wurtzite GaP in P63mc, +2% biaxial strain parallel to (10-10), zero out-of-plane strain by CHGNet 0.3.0 (machine-learned potential) (remark: without LO-TO splitting) => highest zone-center phonon frequency 207 cm-1; vs experimental value: unstrained GaP (zinc blende, F-43m): highest zone-centre phonon 367 cm⁻¹ (Raman spectroscopy)
half-Heusler HfPtGe in F-43m by GW (G₀W₀@PBE) => theoretical band gap 1.5 eV
CdI2-type HfSe2 by PET-MAD-S 1.6 (machine-learned potential) (remark: doubtful: it includes the strain energy of another functional's geometry) => formation energy -1.5 eV/atom
orthorhombic PtNi3Si4 in Pmc21 by DFT (PBEsol) => density of states within about 0.4 eV of the Fermi level 0.295 states/eV per atom